Calculated properties

* germanium disulfide (space group #72): r²SCAN+rVV10 (remark: doubtful: it includes the strain energy of another functional's geometry) heat of formation -0.4 eV per atom; vs experiment: GeS2 (phase not stated): formation enthalpy = -125.4 kJ/mol, or -0.4332 eV/atom (298 K)
* MoWSe2Te2 (space group P-6m2), 1 + 1 superlattice: optB88-vdW (remark: doubtful: it includes the strain energy of another functional's geometry) heat of formation -0.2 eV per atom
* WSSe, sheet, bilayer, 180° twist, S on top of Se: DFT-LDA (remark: doubtful) electron affinity χ 3.5 eV
* WMoSe2S2 (space group P3m1), 4 + 4 superlattice: SevenNet-0+D3(BJ) (machine-learned potential) heat of formation -0.9 eV per atom
* ferroelectric LiNbO3 (space group R3c): DFT (PBEsol) V/N 11 Å³ per atom; vs experiment: volume = 10.62 Å³/atom (300 K, diffraction)
* LiMgBi (space group P4/nmm): r²SCAN+rVV10 (remark: doubtful: it includes the strain energy of another functional's geometry) heat of formation -0.4 eV per atom
* Co6AgIr (space group #164), m/n superlattice, m = 2, n = 2: DFT (PBE) heat of formation 0.2 eV per atom
* CdZnSeS (space group Pmm2), 3 + 3 superlattice: DFT (PBEsol) average electron effective mass 0.11 m₀
* ordered SnSe0.5S0.5 (space group #26): DFT (r2SCAN) orientationally averaged effective hole mass (harmonic average) 0.613 m₀
* In4AsPSb2 (space group P222), 3 + 3 superlattice: PET-MAD-S 1.6 (machine-learned potential) V/N 31 Å³ per atom
* Cs2CdPbBr3Cl3 (space group #166), m/n superlattice, m = 2, n = 2: PET-OMAD-S (machine-learned potential) heat of formation -1.5 eV per atom
* 4H-zinc selenide (space group #186): Stillinger-Weber (force field) V/N 23 Å³ per atom; vs experiment: ZnSe (F-43m): volume = 22.55 Å³/atom (diffraction)
* face-centered cubic titanium: DFT (PBEsol) D(E) averaged from about 0.4 eV below to about 0.4 eV above EF 1.622 states/eV per atom, unscreened plasma energy averaged over polarisation directions 6.067 eV, orientationally averaged ρλ figure of merit 5.231 10⁻¹⁶ Ω m²; vs experiment: Ti (P63/mmc): plasma energy = 2.52 eV (Drude fit by eye to infrared optical constants)
* BiSbSeTe2, sheet, two layers, turned 180°, Te over Bi: PBE+D3 (remark: doubtful) electron affinity χ 5.4 eV
* Cu2PdSn (space group #31): PET-OMat-S (machine-learned potential) V/N 15 Å³ per atom
* TiWAl2Co2 (space group P-4m2), 2 + 2 superlattice: DFT (PBE) calculated energy gap 0.0 eV
* Nb2Mo3W3 (space group R-3m), 2 + 2 superlattice: DFT-LDA D(E) averaged from about 0.4 eV below to about 0.4 eV above EF 0.464 states/eV per atom
* InPN2, sheet, parallel-stacked bilayer, N on top of N: DFT-LDA D(E) averaged from about 0.2 eV below to about 0.2 eV above EF 0.229 states/eV per atom, bilayer E_bind per unit area 0.164 J m-2
* ordered Si0.5Ge0.5 (space group #119), m/n superlattice, m = 3, n = 3: Tersoff (force field) V/N 21 Å³ per atom
* ordered Hf0.5Ti0.5Si (space group #65): optB86b-vdW heat of formation -0.5 eV per atom
* ordered SnSTe0.5Se0.5 (space group #156), m/n superlattice, m = 1, n = 1: r²SCAN+D3(BJ) (remark: doubtful: it includes the strain energy of another functional's geometry) heat of formation -0.4 eV per atom
* ordered In0.5Ga0.5P0.5As0.5 (space group #25), m/n superlattice, m = 1, n = 1: DFT (PBEsol) V/N 24 Å³ per atom
* ordered Al0.5Ga0.5P (space group #115), m/n superlattice, m = 2, n = 2: DFT (PBE) V/N 21 Å³ per atom
* ordered WSSe0.75Te0.25 (space group #6): rSCAN orientationally averaged effective hole mass (harmonic average) 0.814 m₀
* lead selenide, sheet, bilayer, parallel stacking, Pb above a hollow site: rev-vdW-DF2 unit-cell edge length a 4.116 Å, mean nearest-neighbour (NN) spacing 2.831 Å, distance between the outermost atomic planes 5.735 Å, center-to-center interlayer distance 4.197 Å
* platinum diselenide, sheet: PET-OMAD-S (machine-learned potential) (remark: doubtful: it includes the strain energy of another functional's geometry) heat of formation -0.4 eV per atom
* MoSTe, sheet, bilayer, parallel stacking, Te over S: r²SCAN+rVV10 (remark: doubtful) work function φ 6.0 eV
* Al2Ga2P2AsSb (space group Cm), 2 + 2 superlattice: DFT (PBEsol) orientationally averaged effective hole mass (harmonic average) 0.187 m₀
* half-Heusler TiPtGe: DFT-LDA average high-frequency dielectric constant 19.20, long-wavelength index of refraction (isotropic average) 4.382, extraordinary minus ordinary refractive index 0.000
* hexagonal Na3P (space group P63/mmc): DFT-LDA calculated energy gap 0.4 eV
* gallium(II) sulfide, sheet, bilayer, 180° twist, S on top of Ga: vdW-DF-cx electron affinity χ 4.0 eV
* Ti2Mo2CN (space group #44): DFT (PBE) V/N 13 Å³ per atom